DFT results

compound	symmetry	expt.	functional	MLFF Reuss bound on the bulk modulus at T = 300 K [GPa]
Co₆O₂₅Sr₁₂Zn₂	C2/m, #12	-	a learned potential, Reuss's bound at 300 K, on a structure that the potential relaxed and DFT didn't	107.2
tetragonal Mo₅Si₃	-	bulk modulus = 242 GPa (single crystal, average of single-crystal elastic constants)	a learned potential, Reuss's bound at 300 K, on a structure that the potential relaxed and DFT didn't	241.1
Al₂CoO₄ spinel	-	-	a learned potential, Reuss's bound at 300 K, on a structure that the potential relaxed and DFT didn't	210.4
B₂Fe₃	P4/mbm, #127	-	a learned potential, Reuss's bound at 300 K, on a structure that the potential relaxed and DFT didn't	224.4